Computed values

At the HSEsol level, Ag₂CdGeSe₃Te (Cm) (+1.6% (010) biaxial strain) shows a calculated smallest direct gap of 0.575 eV, an energy relative to the unstrained cell of 3.547 meV/atom and a mean in-plane stress, positive in tension of 1.320 GPa.
At the DFT-HSE06 level, In6P2As3Sb (Pmm2) shows a calculated smallest direct gap of 0.269 eV.
At the DFT-HSE06 level, bromellite (beryllium monoxide) shows a calculated smallest direct gap of 9.575 eV. Experimentally, it has a band gap of 10.59 eV (wurtzite).
According to WC, yttrium monoaluminate (YAlO₃) (P3m1) (-3% (0001) biaxial strain) has a calculated smallest direct gap of 3.412 eV.
At the DD-RSH-CAM level, BiRbSeTe (R3m) (fixed RbBiSTe cell) shows a calculated smallest direct gap of 2.089 eV.
At the DFT-HSE06 level, CaLuNO (Pmma) shows a calculated smallest direct gap of 2.479 eV.
At the DFT (LDA) level, Mg₄N₆NbTa (Cm) (pressure: 2.5 GPa) shows a calculated smallest direct gap of 1.843 eV.
According to r2SCAN+D3(BJ), LaNbO4 (I41/a) has a calculated smallest direct gap of 4.756 eV. As measured, LaNbO4 (monoclinic fergusonite, C2/c) has a band gap of 4.35 eV (powder, UV-vis diffuse reflectance).
At the DFT-r2SCAN level, palmierite-type strontium orthovanadate (-3.6% (0001) biaxial strain) shows a calculated smallest direct gap of 4.256 eV. Experiment gives unstrained Sr3V2O8 (R-3m) a band gap of 3.45 eV (powder, 295 K, UV-visible diffuse reflectance).
At the DFT-HSE06 level, ZrMo2O8 (C2/c) (-2.25% uniaxial strain along [001]) shows a calculated smallest direct gap of 4.505 eV.
According to mBJ, hafnium germanate (HfGeO₄) (Pmmm) has a calculated smallest direct gap of 3.064 eV.
According to DFT-r2SCAN, CdZn3O4 (R3m) (-2.4% biaxial strain in the (11-20) plane, other dimensions held) has a calculated smallest direct gap of 0.530 eV. As measured, CdZn3O4 (alloy, P63mc) has a band gap of 2.46 eV (film, near-band-edge luminescence).